{"compound": "Mg4 O7 Te1", "space_group": "F4̄3m, #216", "method": "hybrid DFT (HSE06)", "atomic volume [Å³ per atom]": 13.1}
{"compound": "Ag1 Al1 Cd1 Te3", "space_group": "Cm, #8", "method": "DFT (r2SCAN)", "atomic volume [Å³ per atom]": 32.2}
{"compound": "Ca4 Cu1 Pd3", "space_group": "Pmm2, #25", "method": "DFT (r2SCAN)", "atomic volume [Å³ per atom]": 23.4}
{"compound": "Al1 F5 Mn1", "space_group": "Cmcm, #63", "method": "r²SCAN+U", "atomic volume [Å³ per atom]": 12.1, "observed": "volume 12.03 Å³/atom (diffraction)"}
{"compound": "F48 Ru1 Sb7 Te16", "space_group": "P1, #1", "method": "r²SCAN+rVV10", "atomic volume [Å³ per atom]": 18.4}
{"compound": "Mg2FeAlTi2(PO4)6", "space_group": "R3", "method": "r²SCAN+U", "atomic volume [Å³ per atom]": 11.8}
{"compound": "As1 Rh1 Ti1", "space_group": "Pnma, #62", "method": "DFT (LDA)", "atomic volume [Å³ per atom]": 14.3, "observed": "volume 14.88 Å³/atom (diffraction)"}
{"compound": "Sn1 Ti6 Zn1", "space_group": "P6̄m2, #187", "method": "DFT (r2SCAN)", "atomic volume [Å³ per atom]": 17.1}
{"compound": "ordered In₀.₅Ga₁.₅O₃", "space_group": "Cm, #8", "method": "DFT (r2SCAN)", "atomic volume [Å³ per atom]": 11.4}
{"compound": "Ge1 La1 Se3", "space_group": "P2₁/c, #14", "method": "r²SCAN+rVV10", "atomic volume [Å³ per atom]": 26.6}
{"compound": "perovskite calcium metaplumbate", "method": "r²SCAN+rVV10", "atomic volume [Å³ per atom]": 13.5}
{"compound": "BaGa2Se4", "space_group": "Cccm", "method": "r²SCAN+rVV10", "atomic volume [Å³ per atom]": 28.6}